DFT results

According to HISS, Li10P2Se12Si (P42mc, No. 105) (+1% uniaxial strain along [100]) has a calculated band gap of 2.87 eV.
According to r2SCAN, AlCo3Ru3 (R3m, No. 160) (-3.6% uniaxial strain along [0001]) (remark: not the ground state) has a calculated band gap of 0.00 eV.
At the HSE06 level, Al5LaPd (P4/mmm, No. 123) shows a calculated band gap of 0.00 eV.
At the LAK level, CsCl-type AlRu (+1.6% biaxial strain in the (110) plane, other dimensions held) shows a calculated band gap of 0.00 eV. Experimentally, unstrained AlRu (Pm-3m) has a band gap of 0 eV (metallic, no gap).
According to r2SCAN0, Al2MgSe4 (Ama2, No. 40) has a calculated band gap of 3.63 eV.
According to GAM, ordered HgS0.25Te0.75 (P-43m, No. 215) (+0.75% biaxial strain in the (001) plane) has a calculated band gap of 0.00 eV.
At the r2SCAN level, Ga4ScTa2 (I4/mmm, No. 139) (+1.5% biaxial strain in the (001) plane) shows a calculated band gap of 0.00 eV.
According to vdW-DF-cx, Se6Ti2Zr (C2/m, No. 12) has a calculated band gap of 0.00 eV.
According to HSE06, RhTa3 (Cmcm, No. 63) has a calculated band gap of 0.00 eV. As measured, RhTa3 (A15, Pm-3n) has a band gap of 0 eV (a metal, no gap).
At the OFR2 level, Mo6Ti7 (R-3m, No. 166) (+0.75% biaxial strain in the (0001) plane) shows a calculated band gap of 0.00 eV.
At the HSE06 level, Ni3Sn (P63/mmc) (+2% uniaxial strain along [0001]) shows a calculated band gap of 0.00 eV. In experiments on unstrained Ni3Sn (P63/mmc), the band gap is 0 eV (metallic, no gap).
At the GFN1-xTB (tight binding) level, AsB4NP2 (Pmm2, No. 25) (at 3 GPa) (remark: doubtful: it relaxed to a cell whose proportions differ from the given one's by over 8%) shows a calculated band gap of 0.00 eV.